| Crystal | Symmetry | Case | Theory | Lattice constant a [Å] | Lattice constant b [Å] | Lattice constant c [Å] | Density [g/cm³] | Mean distance to the nearest neighbour [Å] | Shortest distance from Ca to its first shell of neighbours [Å] | experimental value |
|---|---|---|---|---|---|---|---|---|---|---|
| CaCl2-type CaBr₂ | Pnnm | +1% uniaxial deformation along [010] | PBEsol | 6.465 | 6.919 | 4.292 | 3.457 | 2.870 | 2.870 | CaBr2 (Pnnm): a = 6.584, b = 6.871, c = 4.342 Å (diffraction, on the paper's own axes); unstrained CaBr2 (Pnnm): density 3.353 g/cm³ (given as specific gravity) |